Relaxed structures from a DFT study of interstitial Ti in Sc2O3 (Ia-3)

They can include metastable forms and reference structures, such as a clean host or a free molecule. Learned potentials proposed many of the starting structures, and made any amorphous part.

A periodic cell (O96Sc64Ti, charge -1, atomic moments summing to 0.7 μB), relaxed in r2SCAN:
161
Lattice="-9.8336 -9.8336 0 -9.8336 0 -9.8336 0 -9.8336 -9.8336" pbc="T T T"
Sc -14.734 -14.729 -19.659
Sc -9.854 -9.842 -19.651
O -11.221 -11.12 -18.689
O -13.772 -13.363 -18.381
O -16.041 -15.684 -18.274
Sc -12.64 -14.868 -17.216
Ti -12.292 -12.292 -17.209
Sc -11.944 -9.717 -17.202
Sc -14.867 -12.298 -16.862
Sc -9.824 -7.367 -16.852
O -16.08 -13.849 -16.115
O -13.464 -10.813 -16.139
O -8.543 -8.899 -16.144
O -15.695 -18.279 -16.04
O -13.82 -16.198 -16.019
O -10.812 -11.222 -16.036
O -18.278 -16.041 -15.685
O -13.362 -13.465 -15.73
O -11.197 -8.504 -15.652
Sc -14.73 -14.742 -14.768
Sc -9.836 -14.748 -14.754
Sc -9.85 -9.855 -14.76
Sc -14.742 -9.85 -14.773
Sc -12.284 -16.871 -14.735
Sc -17.218 -12.65 -14.741
Sc -7.379 -7.727 -14.747
Sc -12.299 -11.945 -14.634
O -13.363 -18.383 -13.817
O -16.143 -16.04 -13.809
O -11.212 -13.479 -13.772
O -8.431 -11.129 -13.807
O -13.356 -8.543 -13.816
O -10.765 -16.151 -13.453
O -15.686 -13.357 -13.46
O -8.894 -8.441 -13.462
O -10.768 -6.306 -13.461
O -18.378 -13.817 -13.361
O -13.85 -11.197 -13.422
O -6.209 -8.9 -13.362
O -13.455 -15.695 -13.348
O -8.536 -13.82 -13.35
O -11.102 -10.764 -13.304
Sc -14.757 -17.206 -12.652
Sc -9.818 -12.3 -12.63
Sc -16.857 -14.755 -12.296
Sc -11.934 -14.761 -12.281
Sc -12.649 -9.824 -12.284
Sc -7.734 -9.827 -12.295
Sc -2.816 -9.824 -12.304
Sc -11.935 -4.926 -12.301
Sc -4.932 -12.284 -11.954
Sc -9.826 -17.212 -11.933
Sc -14.756 -12.29 -11.934
Sc -9.829 -7.371 -11.941
O -11.128 -18.723 -11.236
O -8.541 -15.686 -11.222
O -13.455 -13.811 -11.228
O -16.039 -10.768 -11.223
O -6.214 -10.765 -11.234
O -11.123 -8.888 -11.221
O -8.544 -5.858 -11.226
O -10.734 -3.554 -11.163
O -10.762 -13.357 -11.107
O -18.732 -11.228 -11.125
O -8.899 -11.221 -11.119
O -13.815 -8.446 -11.124
O -3.985 -8.434 -11.131
O -5.85 -6.306 -11.126
O -11.22 -16.035 -10.768
O -16.137 -13.46 -10.779
O -6.32 -13.455 -10.777
O -13.355 -11.122 -10.759
O -3.537 -11.105 -10.812
O -8.444 -8.542 -10.768
O -11.227 -6.208 -10.769
Sc -12.285 -2.806 -9.95
Sc -7.371 -16.858 -9.838
Sc -9.829 -14.751 -9.828
Sc -14.751 -14.745 -9.838
Sc -12.288 -12.643 -9.833
Sc -17.201 -11.935 -9.843
Sc -7.387 -11.935 -9.844
Sc -14.748 -9.836 -9.832
Sc -9.839 -9.829 -9.834
Sc -4.913 -9.838 -9.83
Sc -12.294 -7.734 -9.84
Sc -2.466 -7.713 -9.849
Sc -7.378 -7.016 -9.841
Sc -9.842 -4.901 -9.812
O -8.44 -13.456 -8.893
O -11.231 -11.121 -8.893
O -16.14 -8.544 -8.899
O -6.318 -8.537 -8.902
O -13.387 -6.247 -8.933
O -3.523 -6.191 -8.906
O -8.387 -3.649 -8.904
O -5.896 -11.213 -8.562
O -0.93 -8.386 -8.565
O -8.889 -16.139 -8.545
O -13.811 -13.354 -8.547
O -15.676 -11.229 -8.545
O -3.646 -8.855 -8.454
O -10.774 -8.44 -8.539
O -8.89 -6.321 -8.54
O -8.505 -0.901 -8.47
O -11.121 -13.809 -8.437
O -8.56 -10.763 -8.44
O -13.463 -8.909 -8.439
O -6.202 -5.851 -8.447
O -11.12 -3.938 -8.445
Sc -9.835 -12.288 -7.726
Sc -14.76 -7.384 -7.733
Sc -4.927 -7.365 -7.733
Sc -9.717 -2.452 -7.723
Sc -7.734 -14.756 -7.373
Sc -16.85 -9.828 -7.378
Sc -11.942 -9.834 -7.372
Sc -7.038 -9.819 -7.383
Sc -7.713 -4.933 -7.368
Sc -2.809 -4.917 -7.38
Sc -9.823 -7.386 -7.018
Sc -4.917 -2.462 -7.024
O -13.463 -10.775 -6.314
O -8.549 -8.9 -6.305
O -11.105 -5.895 -6.296
O -1.288 -5.841 -6.313
O -6.191 -3.988 -6.31
O -8.909 -13.355 -6.205
O -10.774 -11.23 -6.204
O -5.86 -8.43 -6.212
O -3.976 -6.311 -6.212
O -8.856 -3.539 -6.188
O -3.519 -3.63 -5.858
O -6.311 -1.295 -5.857
O -6.364 -11.102 -5.847
O -11.227 -8.56 -5.846
O -8.433 -6.215 -5.849
Sc -9.836 -14.748 -4.919
Sc -12.296 -11.942 -4.917
Sc -9.833 -9.839 -4.912
Sc -7.372 -7.735 -4.91
Sc -2.455 -7.016 -4.911
Sc -4.911 -4.921 -4.916
Sc -7.364 -2.817 -4.907
Sc -4.921 0 -4.923
O -8.447 -11.124 -3.972
O -6.306 -6.209 -3.982
O -1.396 -3.629 -3.992
O -8.9 -8.445 -3.626
O -5.851 -3.53 -3.631
O -3.989 -1.394 -3.644
O -11.128 -10.774 -3.523
O -6.205 -8.893 -3.524
O -3.627 -5.863 -3.53
Sc -9.828 -12.295 -2.817
Sc -4.921 -7.38 -2.81
Sc -7.726 -9.83 -2.455
Sc -7.015 -4.925 -2.455
O -3.648 -3.987 -1.448
O -5.855 -6.31 -1.289
O -8.44 -8.546 -0.942

A periodic cell (O96Sc64Ti, charge +1, atomic moments summing to 2.6 μB), relaxed in r2SCAN:
161
Lattice="-9.8336 -9.8336 0 -9.8336 0 -9.8336 0 -9.8336 -9.8336" pbc="T T T"
O -11.239 -11.13 -18.674
O -13.757 -13.345 -18.371
O -16.035 -15.676 -18.274
Sc -12.646 -14.918 -17.216
Ti -12.292 -12.292 -17.208
Sc -11.937 -9.666 -17.201
Sc -14.917 -12.299 -16.854
Sc -9.814 -7.356 -16.847
O -13.454 -10.827 -16.155
O -16.068 -13.838 -16.121
O -8.549 -8.907 -16.143
O -15.697 -18.275 -16.042
O -13.815 -16.184 -16.029
O -10.827 -11.239 -16.045
O -18.273 -16.04 -15.685
O -13.345 -13.455 -15.743
O -11.204 -8.516 -15.661
Sc -12.28 -16.876 -14.728
Sc -14.741 -14.756 -14.747
Sc -17.228 -12.653 -14.73
Sc -9.831 -9.844 -14.745
Sc -7.378 -7.729 -14.747
Sc -12.299 -11.938 -14.583
O -13.362 -18.379 -13.813
O -16.138 -16.036 -13.819
O -11.226 -13.468 -13.782
O -8.439 -11.127 -13.811
O -13.357 -8.549 -13.824
O -10.764 -16.143 -13.458
O -15.677 -13.358 -13.465
O -8.903 -8.447 -13.465
O -10.769 -6.31 -13.46
O -13.457 -15.69 -13.355
O -18.377 -13.816 -13.355
O -8.542 -13.821 -13.356
O -13.839 -11.205 -13.433
O -6.21 -8.895 -13.36
O -11.112 -10.769 -13.316
Sc -14.758 -17.209 -12.646
Sc -9.812 -12.304 -12.623
Sc -16.854 -14.753 -12.294
Sc -11.938 -14.759 -12.274
Sc -12.652 -9.815 -12.272
Sc -7.729 -9.826 -12.292
Sc -2.811 -9.825 -12.309
Sc -11.931 -4.936 -12.311
Sc -4.939 -12.28 -11.959
Sc -9.824 -17.209 -11.937
Sc -14.754 -12.294 -11.927
Sc -9.83 -7.373 -11.938
O -11.126 -18.728 -11.228
O -8.54 -15.69 -11.222
O -13.459 -13.81 -11.228
O -16.04 -10.769 -11.227
O -6.208 -10.764 -11.225
O -11.126 -8.886 -11.224
O -8.547 -5.848 -11.22
O -10.764 -13.36 -11.111
O -18.741 -11.227 -11.118
O -8.896 -11.222 -11.121
O -13.814 -8.441 -11.123
O -3.985 -8.442 -11.125
O -5.854 -6.307 -11.126
O -10.744 -3.546 -11.15
O -11.221 -16.039 -10.771
O -16.141 -13.457 -10.78
O -6.311 -13.458 -10.771
O -13.357 -11.119 -10.766
O -3.523 -11.116 -10.801
O -8.443 -8.542 -10.772
O -11.225 -6.202 -10.76
Sc -12.284 -2.813 -10
Sc -17.189 -11.931 -9.852
Sc -2.47 -7.708 -9.855
Sc -7.372 -16.855 -9.836
Sc -9.831 -14.75 -9.827
Sc -14.75 -14.744 -9.835
Sc -4.92 -14.74 -9.838
Sc -12.288 -12.64 -9.83
Sc -7.393 -11.939 -9.842
Sc -14.748 -9.836 -9.831
Sc -9.84 -9.831 -9.832
Sc -4.917 -9.834 -9.833
Sc -0.009 -9.828 -9.836
Sc -12.29 -7.74 -9.838
Sc -7.375 -7.022 -9.842
Sc -9.828 -4.92 -9.823
O -8.44 -13.459 -8.892
O -11.23 -11.119 -8.892
O -16.145 -8.544 -8.897
O -6.309 -8.542 -8.902
O -13.38 -6.234 -8.922
O -3.527 -6.197 -8.903
O -8.4 -3.638 -8.898
O -5.885 -11.226 -8.55
O -0.935 -8.4 -8.555
O -8.887 -16.143 -8.541
O -13.811 -13.355 -8.547
O -15.684 -11.226 -8.547
O -10.775 -8.439 -8.541
O -8.895 -6.312 -8.541
O -8.517 -0.912 -8.462
O -11.12 -13.809 -8.438
O -8.555 -10.765 -8.443
O -13.466 -8.901 -8.44
O -3.634 -8.866 -8.44
O -6.205 -5.854 -8.445
O -11.129 -3.924 -8.428
Sc -9.837 -12.288 -7.722
Sc -14.77 -7.395 -7.735
Sc -4.926 -7.358 -7.728
Sc -9.667 -2.451 -7.729
Sc -7.74 -14.755 -7.377
Sc -16.845 -9.829 -7.372
Sc -11.944 -9.835 -7.37
Sc -7.043 -9.812 -7.386
Sc -7.708 -4.939 -7.363
Sc -2.807 -4.915 -7.379
Sc -9.824 -7.392 -7.022
Sc -4.915 -2.462 -7.026
O -13.464 -10.774 -6.312
O -8.545 -8.896 -6.304
O -11.115 -5.884 -6.309
O -1.285 -5.849 -6.31
O -6.197 -3.986 -6.306
O -8.901 -13.358 -6.202
O -10.775 -11.229 -6.202
O -5.854 -8.439 -6.208
O -3.976 -6.312 -6.208
O -8.867 -3.525 -6.199
O -6.35 -11.112 -5.851
O -3.521 -3.631 -5.858
O -6.312 -1.292 -5.856
O -11.223 -8.554 -5.847
O -8.441 -6.209 -5.847
Sc -12.296 -11.944 -4.919
Sc -14.753 -9.834 -4.922
Sc -9.834 -9.84 -4.914
Sc -4.922 -9.831 -4.927
Sc -7.375 -7.73 -4.907
Sc -2.46 -7.011 -4.912
Sc -9.833 -4.918 -4.915
Sc -4.911 -4.919 -4.917
Sc -0.002 -4.915 -4.918
Sc -7.359 -2.812 -4.907
O -8.443 -11.127 -3.969
O -6.307 -6.21 -3.976
O -1.393 -3.631 -3.984
O -8.895 -8.445 -3.624
O -5.855 -3.528 -3.627
O -3.987 -1.391 -3.637
O -11.125 -10.775 -3.522
O -6.202 -8.904 -3.529
O -3.624 -5.865 -3.525
Sc -9.829 -12.29 -2.822
Sc -4.919 -7.379 -2.812
Sc -7.729 -9.832 -2.456
Sc -7.02 -4.926 -2.457
O -3.638 -3.982 -1.433
O -5.846 -6.304 -1.284
O -8.445 -8.549 -0.93

A periodic cell (O96Sc64Ti, charge +3, atomic moments summing to 0.9 μB), relaxed in r2SCAN:
161
Lattice="-9.8336 -9.8336 0 -9.8336 0 -9.8336 0 -9.8336 -9.8336" pbc="T T T"
O -11.294 -11.18 -18.703
Ti -18.513 -18.512 -18.512
O -13.813 -13.365 -18.381
O -16.038 -15.676 -18.328
Sc -12.648 -14.764 -17.204
Sc -11.962 -9.857 -17.191
Sc -14.76 -12.299 -16.869
Sc -9.987 -7.221 -16.691
O -8.548 -8.858 -16.389
O -16.049 -13.837 -16.161
O -13.462 -10.78 -16.15
O -15.676 -18.327 -16.037
O -13.838 -16.161 -16.048
O -10.772 -11.224 -16.049
O -18.328 -16.038 -15.676
O -13.366 -13.47 -15.696
O -11.244 -8.523 -15.697
Sc -12.3 -16.869 -14.759
Sc -17.205 -12.648 -14.765
Sc -9.859 -9.859 -14.752
Sc -7.36 -7.717 -14.763
Sc -14.748 -14.747 -14.748
Sc -12.307 -11.957 -14.749
O -8.455 -11.127 -13.853
O -13.365 -18.381 -13.812
O -16.161 -16.049 -13.838
O -11.236 -13.465 -13.811
O -13.365 -8.555 -13.819
O -10.78 -16.15 -13.462
O -15.696 -13.366 -13.47
O -13.812 -11.236 -13.465
O -8.895 -8.443 -13.541
O -10.783 -6.314 -13.469
O -13.47 -15.696 -13.366
O -18.381 -13.813 -13.365
O -8.555 -13.819 -13.364
O -11.121 -10.764 -13.378
O -6.213 -8.893 -13.369
Sc -9.839 -12.298 -12.651
Sc -14.764 -17.204 -12.647
Sc -16.869 -14.759 -12.3
Sc -11.957 -14.749 -12.306
Sc -12.651 -9.839 -12.298
Sc -7.729 -9.845 -12.309
Sc -2.855 -9.845 -12.325
Sc -11.947 -4.925 -12.291
Sc -9.857 -17.191 -11.962
Sc -14.749 -12.307 -11.957
Sc -9.844 -7.386 -11.963
Sc -4.926 -12.291 -11.947
O -11.18 -18.703 -11.293
O -8.523 -15.697 -11.244
O -13.465 -13.812 -11.236
O -18.703 -11.294 -11.18
O -16.049 -10.772 -11.225
O -6.209 -10.777 -11.235
O -11.14 -8.898 -11.239
O -8.556 -5.864 -11.241
O -10.763 -13.378 -11.12
O -8.899 -11.24 -11.139
O -13.853 -8.455 -11.126
O -3.997 -8.436 -11.124
O -5.867 -6.308 -11.139
O -10.775 -3.509 -11.124
O -11.224 -16.049 -10.772
O -16.151 -13.462 -10.779
O -6.314 -13.468 -10.783
O -13.378 -11.121 -10.764
O -3.51 -11.125 -10.775
O -8.452 -8.557 -10.806
O -11.234 -6.209 -10.778
Sc -7.222 -16.692 -9.987
Sc -9.859 -14.752 -9.858
Sc -17.191 -11.962 -9.857
Sc -14.752 -9.859 -9.859
Sc -2.505 -7.718 -9.866
Sc -12.298 -12.651 -9.838
Sc -7.386 -11.963 -9.843
Sc -9.846 -9.846 -9.845
Sc -4.927 -9.849 -9.834
Sc -12.309 -7.728 -9.845
Sc -7.385 -7.04 -9.849
Sc -9.834 -4.927 -9.849
Sc -4.931 -4.929 -9.849
Sc -12.325 -2.855 -9.845
O -8.443 -13.541 -8.894
O -11.24 -11.139 -8.898
O -6.312 -8.559 -8.901
O -16.389 -8.547 -8.857
O -13.369 -6.212 -8.893
O -3.531 -6.215 -8.912
O -8.456 -3.587 -8.888
O -13.819 -13.365 -8.555
O -5.864 -11.241 -8.556
O -10.806 -8.452 -8.557
O -0.815 -8.509 -8.568
O -8.902 -6.312 -8.56
O -8.858 -16.389 -8.547
O -11.127 -13.853 -8.454
O -15.697 -11.244 -8.523
O -8.558 -10.807 -8.452
O -3.588 -8.888 -8.455
O -6.212 -5.864 -8.454
O -8.568 -0.815 -8.509
O -13.542 -8.895 -8.442
O -11.124 -3.996 -8.436
Sc -9.845 -12.309 -7.728
Sc -14.764 -7.36 -7.717
Sc -4.933 -7.386 -7.731
Sc -9.866 -2.505 -7.717
Sc -7.717 -14.764 -7.36
Sc -11.963 -9.844 -7.386
Sc -7.041 -9.848 -7.384
Sc -7.731 -4.933 -7.386
Sc -2.852 -4.912 -7.394
Sc -16.692 -9.986 -7.221
Sc -9.849 -7.385 -7.04
Sc -4.884 -2.513 -7.009
O -13.469 -10.783 -6.313
O -8.56 -8.901 -6.311
O -11.139 -5.867 -6.308
O -1.354 -5.77 -6.255
O -6.215 -3.996 -6.316
O -8.893 -13.369 -6.212
O -10.778 -11.234 -6.209
O -5.864 -8.454 -6.211
O -3.997 -6.317 -6.214
O -8.913 -3.531 -6.214
O -6.308 -11.139 -5.868
O -11.241 -8.555 -5.863
O -8.454 -6.212 -5.864
O -3.527 -3.638 -5.857
O -6.255 -1.354 -5.77
Sc -12.291 -11.947 -4.926
Sc -9.849 -9.834 -4.927
Sc -4.93 -9.848 -4.931
Sc -7.386 -7.731 -4.932
Sc -2.513 -7.009 -4.884
Sc -9.849 -4.931 -4.929
Sc -4.928 -4.928 -4.928
Sc -0.009 -4.877 -4.877
Sc -7.394 -2.851 -4.912
Sc -4.878 -0.009 -4.876
O -8.436 -11.124 -3.997
O -6.317 -6.214 -3.996
O -1.408 -3.63 -3.976
O -8.889 -8.455 -3.587
O -5.857 -3.527 -3.638
O -3.976 -1.408 -3.63
O -11.125 -10.775 -3.509
O -6.215 -8.912 -3.531
O -3.638 -5.858 -3.527
Sc -9.845 -12.325 -2.856
Sc -4.912 -7.394 -2.851
Sc -7.718 -9.866 -2.505
Sc -7.009 -4.884 -2.512
O -5.77 -6.255 -1.353
O -3.631 -3.976 -1.408
O -8.509 -8.568 -0.814
Sc -0.301 -0.301 -0.301
Sc -4.877 -4.877 -0.009

A periodic cell (O48Sc32Ti, charge +4), relaxed in r2SCAN with forces of up to 0.23 eV/Å left:
81
Lattice="0 0 -9.8336 0 9.8336 0 9.8336 0 0" pbc="T T T"
Sc 4.917 4.922 -9.83
O 8.492 8.516 -8.984
O 3.529 1.305 -8.896
O 6.304 3.62 -8.905
O 1.396 6.221 -8.894
O 0.95 3.537 -8.554
O 3.987 8.457 -8.552
O 6.203 0.928 -8.486
O 8.9 1.393 -8.527
O 5.856 6.311 -8.547
O 3.638 3.979 -8.44
O 8.555 5.853 -8.445
O 1.296 8.889 -8.422
Sc 4.917 2.461 -7.714
Sc 0.015 7.356 -7.733
Sc 7.747 9.79 -7.67
Sc 2.812 0.029 -7.435
Sc 2.122 4.935 -7.412
Sc 7.029 4.895 -7.445
Sc 0.037 2.528 -7.073
Sc 4.861 7.337 -7.08
O 1.306 1.002 -6.373
O 8.569 4.013 -6.307
O 3.628 5.873 -6.341
O 3.977 1.371 -6.166
O 5.86 3.545 -6.215
O 0.921 6.343 -6.188
O 8.765 8.504 -6.176
O 6.256 9.141 -6.175
O 1.421 3.661 -5.877
O 6.269 6.196 -5.928
O 3.48 8.524 -5.896
O 8.407 1.309 -5.823
Sc 0.332 9.768 -4.996
Ti 7.397 0.104 -4.925
Sc 2.473 2.185 -4.92
Sc 7.391 3.036 -4.921
Sc 0.079 4.899 -4.906
Sc 4.87 4.899 -4.941
Sc 2.472 6.98 -4.924
Sc 7.393 7.385 -4.922
Sc 4.621 9.764 -4.845
O 6.383 1.304 -4.02
O 3.53 3.66 -3.967
O 8.514 6.195 -3.914
O 1.468 8.522 -3.945
O 0.971 1.373 -3.674
O 4.024 6.34 -3.656
O 6.017 8.501 -3.669
O 8.526 9.134 -3.672
O 8.921 3.547 -3.627
O 3.644 1 -3.469
O 6.211 4.013 -3.536
O 1.321 5.871 -3.503
Sc 4.913 2.525 -2.771
Sc 0.09 7.334 -2.76
Sc 2.132 0.028 -2.408
Sc 2.825 4.933 -2.433
Sc 7.751 4.894 -2.396
Sc 7.037 9.791 -2.178
Sc 0.03 2.464 -2.127
Sc 4.932 7.355 -2.113
O 8.578 0.928 -1.355
O 1.308 3.98 -1.404
O 6.222 5.852 -1.398
O 3.651 8.891 -1.421
O 5.883 1.393 -1.316
O 3.998 3.535 -1.289
O 8.924 6.309 -1.294
O 0.964 8.455 -1.288
O 3.551 6.22 -0.95
O 1.417 1.304 -0.949
O 8.474 3.62 -0.937
O 6.286 8.516 -0.863
Sc 0.083 0.017 -0.002
Sc 4.864 0.019 -0.007
Sc 7.39 2.157 -0.004
Sc 2.471 2.829 -0.004
Sc 0.029 4.922 -0.009
Sc 7.389 6.973 -0.005
Sc 2.475 7.713 -0.003

A periodic cell (O48Sc32Ti, charge +3, atomic moments summing to 0.9 μB), relaxed in r2SCAN:
81
Lattice="0 0 -9.8336 0 9.8336 0 9.8336 0 0" pbc="T T T"
O 3.454 1.353 -8.86
O 6.302 3.649 -8.876
O 1.382 6.209 -8.895
O 8.189 8.548 -8.845
Ti 6.068 8.676 -8.677
O 4.087 8.506 -8.57
O 6.176 0.824 -8.507
O 8.889 1.407 -8.518
O 0.94 3.529 -8.543
O 8.548 5.838 -8.498
O 5.901 6.554 -8.549
O 3.635 4.027 -8.436
O 1.262 8.875 -8.444
Sc 4.887 2.506 -7.709
Sc 9.814 7.36 -7.71
Sc 2.781 0.018 -7.356
Sc 2.07 4.913 -7.375
Sc 7.035 4.933 -7.361
Sc 7.882 0.152 -7.214
Sc 0.035 2.505 -7.007
Sc 4.756 7.213 -6.863
O 6.196 8.844 -6.555
O 1.293 0.942 -6.308
O 8.532 4.012 -6.324
O 3.982 1.383 -6.209
O 5.85 3.53 -6.21
O 3.552 5.77 -6.234
O 0.9 6.324 -6.212
O 8.908 8.495 -6.197
O 1.386 3.634 -5.85
O 3.503 8.517 -5.857
O 8.511 1.359 -5.771
O 6.247 6.197 -5.837
Sc 0.036 0.012 -4.876
Sc 4.886 0.011 -4.916
Sc 2.454 2.116 -4.915
Sc 7.371 2.841 -4.914
Sc 4.897 4.875 -4.876
Sc 9.829 4.916 -4.917
Sc 2.406 7.006 -4.876
Sc 7.383 7.709 -4.932
O 6.31 1.276 -4.027
O 3.506 3.62 -3.96
O 8.421 6.212 -4.012
O 1.384 8.543 -3.969
O 0.951 1.405 -3.621
O 8.896 3.524 -3.635
O 3.969 6.306 -3.618
O 5.868 8.444 -3.649
O 3.635 0.917 -3.523
O 6.202 3.969 -3.529
O 1.278 5.848 -3.525
O 8.535 8.895 -3.529
Sc 4.91 2.481 -2.854
Sc 9.831 7.374 -2.841
Sc 2.057 0.002 -2.482
Sc 7.036 0.024 -2.505
Sc 2.795 4.913 -2.457
Sc 7.737 4.876 -2.506
Sc 9.829 2.456 -2.116
Sc 4.892 7.356 -2.131
O 3.558 8.86 -1.458
O 8.535 0.928 -1.383
O 5.883 1.457 -1.352
O 1.29 3.958 -1.405
O 6.226 5.856 -1.409
O 8.972 6.234 -1.36
O 3.994 3.522 -1.276
O 0.884 8.435 -1.276
O 1.387 1.276 -0.916
O 8.436 3.618 -0.944
O 3.527 6.208 -0.93
O 6.236 8.568 -0.824
Sc 4.613 0.297 -0.298
Sc 7.529 6.863 -0.154
Sc 9.829 0.024 -0.011
Sc 7.388 2.13 -0.018
Sc 2.429 2.853 -0.002
Sc 0.035 4.876 -0.015
Sc 4.9 4.915 -0.026
Sc 2.406 7.708 -0.026

A periodic cell (O48Sc32Ti, charge +4), relaxed in HSE06:
81
Lattice="0 0 -9.8336 0 9.8336 0 9.8336 0 0" pbc="T T T"
O 6.302 3.623 -8.899
O 1.379 6.202 -8.877
O 8.387 8.465 -8.877
O 3.218 1.315 -8.819
Ti 1.179 1.179 -8.661
O 9.11 1.258 -8.597
O 1.243 9.109 -8.581
O 6.204 0.963 -8.461
O 1.022 3.217 -8.523
O 3.639 4.008 -8.504
O 5.863 6.3 -8.544
O 3.963 8.444 -8.522
O 8.556 5.802 -8.447
Sc 4.918 2.49 -7.705
Sc 9.79 7.3 -7.706
Sc 6.994 4.919 -7.375
Sc 7.711 9.799 -7.354
Sc 2.135 4.918 -7.349
Sc 3.001 9.697 -7.21
Sc 4.957 7.326 -7.011
Sc 9.698 2.628 -6.839
O 1.317 1.02 -6.621
O 3.618 5.828 -6.32
O 6.225 8.887 -6.314
O 4.009 1.335 -6.201
O 5.829 3.519 -6.222
O 8.479 4.055 -6.235
O 0.941 6.301 -6.216
O 8.905 8.453 -6.215
O 8.445 1.317 -5.877
O 6.3 6.202 -5.861
O 1.335 3.639 -5.831
O 3.605 8.478 -5.783
Sc 2.491 2.134 -4.922
Sc 7.326 2.828 -4.883
Sc 4.92 4.919 -4.92
Sc 9.822 4.956 -4.876
Sc 2.465 6.993 -4.92
Sc 7.37 7.708 -4.92
Sc 4.963 9.821 -4.883
Sc 9.787 9.81 -4.897
O 6.301 1.295 -3.977
O 3.519 3.617 -4.011
O 8.435 6.211 -3.964
O 1.393 8.555 -4.037
O 0.963 1.378 -3.636
O 8.888 3.525 -3.615
O 3.979 6.3 -3.637
O 5.875 8.434 -3.628
O 3.624 0.94 -3.538
O 6.203 3.978 -3.539
O 1.296 5.862 -3.539
O 8.555 8.909 -3.525
Sc 0.002 7.333 -2.874
Sc 4.919 2.464 -2.846
Sc 6.966 0.002 -2.506
Sc 7.708 4.919 -2.47
Sc 2.829 4.957 -2.514
Sc 2.134 9.789 -2.539
Sc 9.8 2.485 -2.129
Sc 4.92 7.369 -2.131
O 8.466 0.962 -1.453
O 4.056 3.605 -1.362
O 1.318 3.961 -1.395
O 6.212 5.875 -1.404
O 0.963 8.386 -1.374
O 3.625 8.905 -1.386
O 5.802 1.393 -1.285
O 8.909 6.314 -1.285
O 3.526 6.224 -0.952
O 8.454 3.624 -0.934
O 6.314 8.554 -0.931
O 1.259 1.242 -0.73
Sc 9.481 9.48 -0.359
Sc 7.3 2.133 -0.051
Sc 2.63 3 -0.142
Sc 9.811 4.942 -0.053
Sc 4.957 4.963 -0.018
Sc 7.334 6.965 -0.004
Sc 2.486 7.71 -0.04
Sc 4.943 9.787 -0.029

A periodic cell (O48Sc32Ti, charge +3, net moment 1 μB), relaxed in HSE06:
81
Lattice="0 0 -9.8336 0 9.8336 0 9.8336 0 0" pbc="T T T"
O 3.285 1.294 -8.852
O 6.302 3.62 -8.9
O 1.385 6.188 -8.882
O 8.389 8.48 -8.882
Ti 1.168 1.167 -8.672
O 9.019 1.316 -8.569
O 6.188 0.957 -8.456
O 0.988 3.283 -8.544
O 3.636 3.998 -8.506
O 5.866 6.298 -8.546
O 3.98 8.43 -8.523
O 1.27 9.018 -8.523
O 8.554 5.812 -8.446
Sc 4.907 2.477 -7.715
Sc 9.81 7.326 -7.717
Sc 2.125 4.906 -7.363
Sc 6.995 4.918 -7.379
Sc 7.711 9.813 -7.362
Sc 2.984 9.686 -7.226
Sc 4.958 7.326 -7.011
Sc 9.687 2.614 -6.855
O 1.296 0.987 -6.555
O 3.617 5.826 -6.324
O 6.222 8.888 -6.311
O 3.998 1.333 -6.204
O 5.827 3.515 -6.222
O 8.477 4.052 -6.237
O 0.94 6.302 -6.219
O 8.901 8.453 -6.22
O 8.432 1.316 -5.86
O 6.303 6.2 -5.86
O 1.334 3.635 -5.841
O 3.602 8.477 -5.788
Sc 2.477 2.124 -4.933
Sc 7.327 2.828 -4.883
Sc 4.915 4.915 -4.924
Sc 9.822 4.954 -4.882
Sc 2.461 6.994 -4.921
Sc 7.374 7.715 -4.92
Sc 4.958 9.821 -4.884
Sc 9.806 9.815 -4.918
O 6.298 1.293 -3.973
O 3.516 3.617 -4.013
O 8.437 6.212 -3.967
O 1.394 8.553 -4.027
O 0.957 1.384 -3.651
O 8.889 3.528 -3.618
O 3.98 6.302 -3.638
O 5.873 8.436 -3.626
O 3.621 0.939 -3.538
O 6.201 3.979 -3.537
O 1.294 5.865 -3.541
O 8.554 8.907 -3.535
Sc 9.832 7.345 -2.862
Sc 4.919 2.459 -2.845
Sc 7.716 4.918 -2.466
Sc 2.829 4.956 -2.513
Sc 2.123 9.809 -2.513
Sc 6.978 9.831 -2.493
Sc 9.814 2.477 -2.128
Sc 4.919 7.373 -2.124
O 8.481 0.958 -1.45
O 4.053 3.602 -1.362
O 1.317 3.979 -1.408
O 6.213 5.872 -1.403
O 0.958 8.389 -1.359
O 3.62 8.9 -1.387
O 5.812 1.393 -1.285
O 8.908 6.304 -1.286
O 3.529 6.221 -0.951
O 8.454 3.619 -0.939
O 6.305 8.553 -0.932
O 1.318 1.27 -0.822
Sc 9.543 9.542 -0.298
Sc 2.615 2.983 -0.153
Sc 7.327 2.123 -0.03
Sc 9.816 4.921 -0.034
Sc 4.955 4.958 -0.017
Sc 7.346 6.977 -0.008
Sc 2.478 7.711 -0.026
Sc 4.921 9.805 -0.024
